First-principles data

Compound, Space group, System, experiment, Theory, Average volume per atom [Å³ per atom]
monoclinic ordered NiGe0.5Si0.5, No. 11, +1% biaxial strain in the (001) plane, -, DFT (r2SCAN), 12.7
YHBrI, P-3m1, -, -, HSE06+D3(BJ), 22.9
TaSi3C4, Amm2, at 6 GPa, -, GFN1-xTB (tight binding), 11.6
FeNi5Pd, Imm2, -, -, SevenNet-0 (machine-learned potential), 11.5
triclinic C4H8N10O8, No. 2, at 3 GPa, "C4H8N10O8 (P-1) at ambient pressure: volume 9.79 Å³/atom (296 K, diffraction)", rVV10, 8.7
1T-MnTe2, No. 164, -, MnTe2 (Pa-3): volume 27.89 Å³/atom (diffraction), rev-vdW-DF2, 25.1
UPSe, P4/nmm, -, volume 21.30 Å³/atom (diffraction), DFT (PBEsol), 19.7
cubic RbKZnTe, No. 216, -, -, optB88-vdW, 36.7